Simulation summary

1. Mg3Ga2N4 (space group P4_2/n): r2SCAN meta-GGA density 3.99 g/cm³, cohesive energy 4.06 eV/atom
2. Ca5CAs2 (space group Pmc2_1): r²SCAN+rVV10 magnetic moment 0.0 μB per atom
3. SrSn (space group Cmcm): r2SCAN meta-GGA volume 35 Å³ per atom; vs measured: volume = 34.25 Å³/atom (diffraction)
4. BeGeW2Te6 (space group P-1): r²SCAN+rVV10 formation energy -0.1 eV per atom
5. ZrCo2Ag (space group P3): r2SCAN meta-GGA formation energy -0.1 eV per atom
6. BaSrGa2Se5 (space group P-1): r2SCAN meta-GGA computed least direct gap 2.14 eV
7. FeCo2Ga4 (space group P4/mmm): r2SCAN meta-GGA largest atomic moment 2.12 μB, magnetisation 0.02 T, size of the spin polarisation at Fermi level 2 %
8. CoAgSnGe2 (space group P2_1): r2SCAN meta-GGA density 7.13 g/cm³, energy above competing phases 97 meV/atom, cohesive energy 3.67 eV/atom, states at Fermi level 0.17 per eV per atom
9. Ni3Ta7O19 (space group P63/m): HSE06 hybrid DFT computed least direct gap 1.54 eV
10. BiMoSbSe5 (space group R3m): r²SCAN+rVV10 volume 25 Å³ per atom
11. NiO (space group P63/mmc): r²SCAN+rVV10 formation energy -1.1 eV per atom; vs measured: NiO (Fm-3m): formation enthalpy = -244 kJ/mol, or -1.26 eV/atom (298 K)
12. Ba2GaO3 (space group P2_1): r2SCAN meta-GGA formation energy -2.5 eV per atom